Simulation summary

Q: What does DFT-r2SCAN give for a freestanding sheet of InSe?
A: The IP is 6.24 eV.

Task: estimate the DFT-r2SCAN result for rhombohedral FeZnYO4 in R3m.
Answer: density of states within about 0.2 eV of the Fermi energy 0.188 states/eV per atom, DOS spin polarization near E_F 29.82 % and maximum local spin moment 4.063 μB

Task: estimate the PBE+D3 result for zincblende InP in F-43m (biaxial ε_∥ = +0.5%, (001) plane).
Answer: calculated direct gap E_g,dir 0.573 eV
Experimentally, unstrained InP (F-43m) has a band gap of 1.42 eV (Varshni fit to 0 K).

Q: What does GFN1-xTB (tight binding) give for tetragonal Al2PAs in P-4m2?
A: The lowest optical phonon frequency at Γ (imaginary shown as negative) is 85.90 1/cm.

Task: estimate the r2SCAN+D3(BJ) result for monoclinic Cd2Zn3MgO6 in Cm.
Answer: calculated direct gap E_g,dir 0.970 eV

Q: What does DFT-PBE give for orthorhombic MnCoCuGe2 in Pmma?
A: The average volume per atom is 13.5 A^3/atom.

Task: estimate the PET-MAD-S 1.6 (machine-learned potential) result for rhombohedral NiMoSi4 in R-3m (at 2.5 gigapascals).
Answer: average volume per atom 14.2 A^3/atom

Q: What does PBE+D3 give for SnZnO2 in P4mm (remark: without LO-TO splitting)?
A: The ω_max(Γ) is 572 1/cm.